Task: estimate the r²SCAN result for In2GeSiO7 in Cm (+3% biaxial strain in the (001) plane).
Answer: longest distance from O to its first shell of neighbours 1.755 Å and strain normal to the (001) plane -3.190 %

Q: What does GGA-PBEsol give for orthorhombic CrSb2 in Pnnm, #58 (remark: not the ground state)?
A: The lattice constant a is 6.031 Å, the lattice constant b is 6.765 Å, the lattice constant c is 3.143 Å, the density is 7.653 g/cm³ and the mean distance to the nearest neighbour is 2.655 Å.
In the lab, it shows a = 6.028, b = 6.874, c = 3.272 Å (powder, on the paper's own axes) and a density of 7.24 g/cm³ (loellingite).

Q: What does SevenNet-l3i5 (machine-learned potential) give for hexagonal YNi3GaBi in P-6m2, #187?
A: The formation energy is -0.27 eV/atom.

Q: What does LDA give for tetragonal Rb2MnF4 in I4/mmm, #139 ((001)-plane biaxial strain: +0.75%)?
A: The largest spin moment on one atom is 4.779 μB.